Simulation summary

According to HISS, orthorhombic CsPbBr₃ has a theoretical minimum direct band gap of 4.166 eV.
At the r²SCAN+D3(BJ) level, Ag₂CdHfSe₂Te₂ (Fmm2) shows a theoretical minimum direct band gap of 1.179 eV.
At the HSE06+D3 level, Ga₂TeSe (R3m) (-1.5% equibiaxial strain in (0001)) shows a theoretical minimum direct band gap of 1.757 eV, an elastic strain energy of 4.426 meV per atom and a mean in-plane stress σ_∥ (positive = tensile) of -1.811 GPa. In experiments on GaTe0.5Se0.5 (alloy, monoclinic, C2/m), the band gap is 1.8 eV (nanostructure, photoluminescence).
According to r²SCAN0, SnGeBi₂Te₅ (R3m) (uniaxially strained by +2.4% along [11̄00], zero transverse strain) has a theoretical minimum direct band gap of 0.909 eV.
According to DD-r²SCANH, BaMg₅P₄ (P3̄m1) (uniaxially strained by +2.25% along [11̄00], zero transverse strain) has a theoretical minimum direct band gap of 2.490 eV.
According to DD-RSH-CAM, CdZnGeSe4 (I-4) (-1.2% uniaxial strain along [100]) has a theoretical minimum direct band gap of 2.137 eV.
At the r²SCAN+D4 level, ZnAlBTe4 (I-4) shows a theoretical minimum direct band gap of 2.082 eV.
At the WC level, CsKZrF₆ (P312) shows a theoretical minimum direct band gap of 7.131 eV.
At the HSE level, Mg3Se2Te (Imm2) shows a theoretical minimum direct band gap of 2.989 eV, a m_h* (harmonic average over directions) of 0.706 m0, an isotropic shear modulus μ (Hill approximation) of 16.07 GPa, an E_VRH of 43.02 GPa, a ν (Hill average) of 0.339 and a longitudinal sound velocity v_l (polycrystalline) of 4.360 km/s.
According to HSE, ScGaCO (P6₃mc) (at the lattice parameters of ScAlCO) has a theoretical minimum direct band gap of 3.463 eV.
At the LDA (VWN) level, La₂O₂Te (P3̄m1) shows a theoretical minimum direct band gap of 1.169 eV.
According to HSE06+D3(BJ), Te₂As₂S (R3̄m) (under an applied pressure of 2 GPa) has a theoretical minimum direct band gap of 0.742 eV.